Calculated properties

GLLB-SC run on zinc-blende BeSe finished: computed min. direct gap = 6.022 eV [experiment: smallest direct gap = 5.5 eV (zincblende, direct gap at zone centre)]
vdW-DF2 run on FeNi5 (C2/m) finished: density of states within about 0.2 eV of the Fermi energy = 1.039 states/eV per atom, electron spin polarization in an energy window around EF = -67.78 %, largest single-site spin moment (m_max) = 2.555 Bohr magnetons
PBE run on Pr2Fe3CoSi4 (P4mm, #99) finished: unit cell dimension a = 4.069 Å, unit-cell parameter c = 9.548 Å
PBEsol run on Y2Ga2Se (R-3m, #166), -3% isotropic strain within the (0001) plane finished: cell volume per atom = 20.8 A^3/atom
HSE06+D3 run on C7H4Cl2O (P21, #4) finished: unit cell dimension a = 3.895 Å, b lattice parameter = 14.91 Å, unit-cell parameter c = 6.199 Å, D_calc = 1.614 g/cm^3, average nearest-neighbor distance = 1.250 Å, β (conventional cell) = 90.49 ° [experiment: a = 3.809, b = 14.889, c = 6.201 Å (single crystal, 120 K, single-crystal X-ray diffraction, on the paper's own axes)]
revPBE0 run on YGaBr6 (Fm-3m, #225) finished: cell volume per atom = 38.2 A^3/atom
TM run on Co7Al (Fm-3m, #225), +2.25% isotropic strain within the (001) plane finished: magnetic moment per atom = 1.33 μB/atom
r2SCAN+D4 run on C8H6F4 (P-1, #2) (remark: doubtful) finished: electron band mass = 2.40 m0
r²SCAN run on LaMn2Si2C (P4/mmm, #123), ↑↓↑↓ spin stacking of (001) planes finished: density of states within about 0.4 eV of the Fermi energy = 0.440 states/eV per atom, largest single-site spin moment (m_max) = 2.402 Bohr magnetons
WC run on Sn4SO7 (R3, #146), shear strain of +4.5% between the [0001] and [1-100] directions finished: computed min. direct gap = 0.426 eV
r²SCAN run on Sc5SeS4 (R-3m) finished: heat of formation = -2.08 eV per atom
HSE06+BSE run on NaSeO2F (P21/m, #11) finished: EB of the lowest-lying direct exciton = 3.132 eV, lowest bright exciton energy = 2.641 eV
MS0 run on MgLa3O (Pmmm, #47) finished: density of states within about 0.2 eV of the Fermi energy = 0.930 states/eV per atom
BLYP run on cubic CoGe, -3.6% isotropic strain within the (001) plane finished: computed bandgap energy = 0.00 eV [experiment: unstrained CoGe (P213): band gap = 0 eV (metallic, no gap)]
PBEsol+SOC run on Cs2MoF6 (P-3m1, #164) finished: magnetic moment per atom = 0.22 μB/atom
HSE06 run on h-BN (P63/mmc), +1.5% uniaxial strain along [1-100], other dimensions held finished: computed min. direct gap = 4.735 eV [experiment: BN (hexagonal (layered), P63/mmc): smallest direct gap = 6.42 eV (film, 300 K, photocurrent excitation spectroscopy)]